Calculated properties

| formula | symmetry | method | result | experiment |
|---|---|---|---|---|
| Hf2TaWC4 | Cmmm | r2SCAN meta-GGA | density ρ 13.93 g cm⁻³; average distance from each atom to its closest neighbor 2.247 Å; a 6.383 Å; cell parameter along the b axis 8.991 Å; cell parameter along the c axis 3.198 Å; ⟨dNN⟩ (W site, 6-fold coordination) 2.248 Å | - |
| AuCu4 | I4/mmm | r2SCAN meta-GGA | density ρ 11.79 g cm⁻³; average distance from each atom to its closest neighbor 2.513 Å; a 2.996 Å; cell parameter along the c axis 14.16 Å; average distance from the Cu site to its first coordination shell 2.683 Å | - |
| TaRu5 | P4/mmm | r2SCAN meta-GGA | density ρ 13.29 g cm⁻³; average distance from each atom to its closest neighbor 2.652 Å; a 2.726 Å; cell parameter along the c axis 11.54 Å; ⟨dNN⟩ (Ru site, 12-fold coordination) 2.708 Å | - |
| Ni3Ge | P63/mmc | r2SCAN meta-GGA | density ρ 9.360 g cm⁻³; average distance from each atom to its closest neighbor 2.484 Å; a 5.024 Å; cell parameter along the c axis 4.038 Å; ⟨dNN⟩ (Ge site, 12-fold coordination) 2.500 Å | - |
| MgSnZn3O5 | Imm2 | r2SCAN meta-GGA | density ρ 5.342 g cm⁻³; average distance from each atom to its closest neighbor 2.009 Å; a 3.278 Å; cell parameter along the b axis 3.304 Å; cell parameter along the c axis 24.06 Å; ⟨dNN⟩ (Sn site, 4-fold coordination) 2.311 Å | - |
| Sr2Rh3Zn | R-3m | r2SCAN meta-GGA | density ρ 7.970 g cm⁻³; average distance from each atom to its closest neighbor 2.809 Å; a 5.582 Å; cell parameter along the c axis 12.72 Å; ⟨dNN⟩ (Sr site, 16-fold coordination) 3.234 Å | - |
| Ag2HgPbSTe3 | Cm | r2SCAN meta-GGA | density ρ 6.692 g cm⁻³; average distance from each atom to its closest neighbor 2.639 Å; a 8.918 Å; cell parameter along the b axis 9.110 Å; cell parameter along the c axis 7.726 Å; β angle of the conventional unit cell 124.8 degrees | - |
| Ga3Al3B2As8 | R3m | r2SCAN meta-GGA | density ρ 4.598 g cm⁻³; average distance from each atom to its closest neighbor 2.314 Å; a 3.866 Å; cell parameter along the c axis 76.28 Å; average distance from the As site to its first coordination shell 2.377 Å | - |
| PtCuAl6 | P4/mmm | r2SCAN meta-GGA | density ρ 5.931 g cm⁻³; average distance from each atom to its closest neighbor 2.718 Å; a 5.497 Å; cell parameter along the c axis 3.896 Å; ⟨dNN⟩ (Pt site, 12-fold coordination) 2.769 Å | - |
| xenotime-type LuAsO4 | - | r2SCAN meta-GGA | density ρ 6.847 g cm⁻³; average distance from each atom to its closest neighbor 1.788 Å; a 6.976 Å; cell parameter along the c axis 6.257 Å | a = 6.949, c = 6.23 Å (diffraction) |
| Ba2GaO3Cl | P4/nmm | r2SCAN meta-GGA | density ρ 5.718 g cm⁻³; average distance from each atom to its closest neighbor 2.334 Å; a 4.021 Å; cell parameter along the c axis 15.37 Å; ⟨dNN⟩ (Ga site, 5-fold coordination) 2.008 Å | - |
| Ga2Se5 | I4/m | r2SCAN meta-GGA | density ρ 5.013 g cm⁻³; average distance from each atom to its closest neighbor 2.468 Å; a 7.406 Å; cell parameter along the c axis 6.454 Å; average distance from the Se site to its first coordination shell 2.513 Å | - |
| CsCdP | P63/mmc | r2SCAN meta-GGA | density ρ 4.666 g cm⁻³; average distance from each atom to its closest neighbor 2.993 Å; a 4.432 Å; cell parameter along the c axis 11.56 Å; ⟨dNN⟩ (Cs site, 12-fold coordination) 3.860 Å | - |
| AgCuHgPbTe4 | I-4 | r2SCAN meta-GGA | density ρ 6.869 g cm⁻³; average distance from each atom to its closest neighbor 2.673 Å; a 6.463 Å; cell parameter along the c axis 12.61 Å; ⟨dNN⟩ (Pb site, 4-fold coordination) 2.932 Å | - |
| Ca2Co4Si2GeSb | Amm2 | r2SCAN meta-GGA | density ρ 5.817 g cm⁻³; average distance from each atom to its closest neighbor 2.436 Å; a 5.581 Å; cell parameter along the b axis 5.573 Å; cell parameter along the c axis 10.40 Å; average distance between Ge and its 4 nearest neighbours 2.343 Å | - |
| FeIr3 | I4/mmm | r2SCAN meta-GGA | density ρ 19.05 g cm⁻³; average distance from each atom to its closest neighbor 2.689 Å; a 3.812 Å; cell parameter along the c axis 7.589 Å; ⟨dNN⟩ (Ir site, 12-fold coordination) 2.691 Å | FeIr3 (chengdeite, Pm-3m): density 19.3 g/cm³ (X-ray density) |